{"compound": "Ti2MoAlC2", "space_group": "P63mc", "method": "PBE", "lattice parameter a [Å]": 3.051, "lattice constant c [Å]": 18.54, "volumetric mass density [g/cc]": 5.390, "average nearest-neighbor distance ⟨dNN⟩ [Å]": 2.220, "minimum first-shell distance around Al [Å]": 2.807, "d_max from Al to its first coordination shell [Å]": 3.051}
{"compound": "BaMnAsBi", "space_group": "I4/mmm", "method": "PBE", "lattice parameter a [Å]": 4.443, "lattice constant c [Å]": 23.61, "volumetric mass density [g/cc]": 6.785, "average nearest-neighbor distance ⟨dNN⟩ [Å]": 2.967}
{"compound": "NbMoGe2Si2", "space_group": "Pm", "method": "r2SCAN", "lattice parameter a [Å]": 6.300, "unit-cell parameter b [Å]": 3.391, "lattice constant c [Å]": 8.717, "volumetric mass density [g/cc]": 6.960, "average nearest-neighbor distance ⟨dNN⟩ [Å]": 2.558, "cell angle beta (conventional cell) [degrees]": 90.06}
{"compound": "CrPtSi", "space_group": "Pnma", "method": "PBE", "lattice parameter a [Å]": 6.206, "unit-cell parameter b [Å]": 3.801, "lattice constant c [Å]": 7.397, "observed": "a = 6.164, b = 3.808, c = 7.267 Å (powder XRD, on the paper's own axes)"}
{"compound": "CrCo2Si Heusler alloy", "method": "PBEsol", "lattice parameter a [Å]": 5.580, "volumetric mass density [g/cc]": 7.568, "average nearest-neighbor distance ⟨dNN⟩ [Å]": 2.416}
{"compound": "RbCdGeAs2", "space_group": "P-1", "system": "-2.4% uniaxial deformation along [100]", "method": "PBE", "lattice parameter a [Å]": 8.316, "unit-cell parameter b [Å]": 8.724, "lattice constant c [Å]": 8.934, "volumetric mass density [g/cc]": 4.823, "average nearest-neighbor distance ⟨dNN⟩ [Å]": 2.722, "minimum first-shell distance around Cd [Å]": 2.673, "observed": "RbCdGeAs2 (P-1): a = 8.269, b = 8.452, c = 8.735 Å (single crystal, 173 K, single-crystal X-ray diffraction, on the paper's own axes)"}
{"compound": "rock-salt TiN", "space_group": "Fm-3m", "system": "+0.8% uniaxial strain along [111]", "method": "PBEsol", "lattice parameter a [Å]": 4.212, "volumetric mass density [g/cc]": 5.501, "average nearest-neighbor distance ⟨dNN⟩ [Å]": 2.106, "minimum first-shell distance around Ti [Å]": 2.106, "d_max from Ti to its first coordination shell [Å]": 2.106, "⟨ε⊥⟩ [%]": -0.202, "observed": "unstrained TiN (B1, Fm-3m): density = 5.39 g/cm³ (298 K, composition about TiN0.97); unstrained TiN (Fm-3m): a = 4.235 Å (powder X-ray diffraction)"}
{"compound": "Eu2Sm9Fe4In9", "space_group": "Cmmm", "method": "PBE+U", "lattice parameter a [Å]": 14.70, "unit-cell parameter b [Å]": 22.02, "lattice constant c [Å]": 3.836}